First-principles data

With GGA-PBE, we obtain for TaNbRu2 (space group P4/mmm) a cell volume per atom of 16 Å^3/atom.
Calculations on Zn3O2S (space group Imm2) (at a pressure of 6 GPa) with DFT-LDA yield a cell volume per atom of 13 Å^3/atom.
Calculations on Cd3ZnTe2Se2 (space group Pm) (biaxially strained by -1.5% in the (001) plane) with PET-OMat-S (machine-learned potential) yield a cell volume per atom of 31 Å^3/atom.
Calculations on CsKAgBiBr6 (space group F-43m) with GGA-PBEsol yield a cell volume per atom of 35 Å^3/atom.
With PET-OMat-S (machine-learned potential), we obtain for high-temperature clinoenstatite (MgSiO3) (biaxially strained by +0.75% in the (001) plane) a cell volume per atom of 11 Å^3/atom. Experimentally, unstrained MgSiO3 (Pbca) has a volume of 10.40 Å³/atom (diffraction).
Calculations on Ti2NbTa2C5 (space group C2/m) (biaxially strained by +1.5% in the (100) plane) with SevenNet-0 (machine-learned potential) yield a cell volume per atom of 11 Å^3/atom.
With PET-OMat-S (machine-learned potential), we obtain for Au2Ag (space group P63/mmc) a cell volume per atom of 18 Å^3/atom.
With GGA-PBEsol, we obtain for In2AlGaAsSb3 (space group Amm2) a cell volume per atom of 30 Å^3/atom.
With GGA-PBEsol, we obtain for SrTiO3 (space group P4mm) a cell volume per atom of 12 Å^3/atom. Experiment gives SrTiO3 (Pm-3m) a volume of 11.91 Å³/atom (diffraction).
With MEAM (force field), we obtain for AlN (-1.6% [11-20] uniaxial strain) a cell volume per atom of 10 Å^3/atom. In the lab, unstrained AlN (P63mc) shows a volume of 10.43 Å³/atom (diffraction).
Calculations on In8Te2Se3S3 (space group P3m1) (-1.6% uniaxial strain along [1-100]) with PET-MAD-S 1.6+D3(BJ) (machine-learned potential) yield a cell volume per atom of 29 Å^3/atom.
Calculations on GeSi3 (space group P3m1) with SevenNet-l3i5 (machine-learned potential) yield a cell volume per atom of 21 Å^3/atom.
Calculations on Co3NiGe4 (space group R3) (biaxially strained by +1.6% in the (0001) plane) with PET-OMAD-S (machine-learned potential) yield a cell volume per atom of 12 Å^3/atom.
Calculations on NaLiBi2O6 (space group R3) with MACE-MPA-0 (machine-learned potential) yield a cell volume per atom of 14 Å^3/atom.
Calculations on CuO (space group P4_2/mmc) (-1.2% [001] uniaxial strain) with LAK yield a cell volume per atom of 11 Å^3/atom. As measured, unstrained CuO (C2/c) has a volume of 10.11 Å³/atom (diffraction).
Calculations on MnFeCoNi (space group P3m1) with GGA-PBEsol yield a cell volume per atom of 10 Å^3/atom.
Calculations on SiGe5N8 (space group Pm) (-2.4% biaxial strain in the (001) plane) with GGA-PBEsol yield a cell volume per atom of 12 Å^3/atom.
Calculations on WNiAl3 (space group I4mm) (at a pressure of 5 GPa) with rev-vdW-DF2 yield a cell volume per atom of 14 Å^3/atom.
With GGA-PBEsol, we obtain for RbInClBr (space group P4mm) a cell volume per atom of 30 Å^3/atom.
With vdW-DF-C09, we obtain for PbSn4Se5 (space group I4/mmm) a cell volume per atom of 28 Å^3/atom.
With MACE-MPA-0 (machine-learned potential), we obtain for CaOsO2Se (space group P4/mmm) (at a pressure of 9 GPa) a cell volume per atom of 15 Å^3/atom.
Calculations on Ti5TaC6 (space group C2/m) with GGA-PBEsol yield a cell volume per atom of 10 Å^3/atom.
Calculations on B27 TiSi (biaxially strained by +2% in the (001) plane) with PET-OMat-S (machine-learned potential) yield a cell volume per atom of 15 Å^3/atom.
Calculations on Pb2HfZrO6 (space group R3m) with SevenNet-0 (machine-learned potential) yield a cell volume per atom of 15 Å^3/atom.
Calculations on lonsdaleite (C) (at a pressure of 6 GPa) with LCBOP (force field) yield a cell volume per atom of 6 Å^3/atom. Measurements on C (P63/mmc) at ambient pressure find a volume of 5.56 Å³/atom (diffraction).
Calculations on InSbO4 (space group P3_121) with GGA-PBEsol yield a cell volume per atom of 17 Å^3/atom.
Calculations on face-centered cubic W with revTPSS yield a cell volume per atom of 16 Å^3/atom. Measurements on W (Im-3m) find a volume of 15.85 Å³/atom (diffraction).
Calculations on Cd3GeO4 (space group Cm) with rev-vdW-DF2 yield a cell volume per atom of 14 Å^3/atom.
With PET-OMat-S (machine-learned potential), we obtain for Cd2SSe (space group P3m1) a cell volume per atom of 28 Å^3/atom.
Calculations on TcNBr (space group P-6m2) with DFT-LDA yield a cell volume per atom of 13 Å^3/atom.
With PBE+D3(BJ), we obtain for B6N5P (space group Amm2) a cell volume per atom of 10 Å^3/atom.
Calculations on CdSnO3 (space group Cm) (biaxially strained by +1% in the (100) plane) with GGA-PBE yield a cell volume per atom of 13 Å^3/atom.